[RPBE] Tl3VS4 [I-43m]: atomic volume = 30.9 A^3/atom [expt.: volume 26.41 Å³/atom (diffraction)]
[PBE0] K3CdB5O10 [P21/c, #14] (remark: it relaxed far from the starting structure): atomic volume = 14.5 A^3/atom [expt.: volume 13.75 Å³/atom (296 K, diffraction)]